r2SCAN+U run on NaLi₂NpO₄ (space group I4̄m2) finished: average volume per atom = 11.4 A^3/atom
DFT (r2SCAN) run on Zr3Ag5 (space group P4/mmm) finished: average volume per atom = 19.5 A^3/atom
DFT (r2SCAN) run on HfRh₄Zn₂Ge (space group P4/mmm) finished: average volume per atom = 14.2 A^3/atom
DFT (r2SCAN) run on Y2Mo3O12 (space group C2/c) finished: average volume per atom = 13.4 A^3/atom; vs measured: Y2Mo3O12 (P-421m): volume 16.54 Å³/atom (293 K, diffraction)
DFT (r2SCAN) run on Fe2Ir4GaAl (space group P4/mmm) finished: average volume per atom = 13.6 A^3/atom
DFT (r2SCAN) run on TiPd₃Zn (space group C2/c) finished: average volume per atom = 14.7 A^3/atom
DFT (r2SCAN) run on NaZr2F8 (space group C2/m) finished: average volume per atom = 11.8 A^3/atom
DFT (r2SCAN) run on Gd₂W₃O₁₂ (space group Pba2) finished: average volume per atom = 17.3 A^3/atom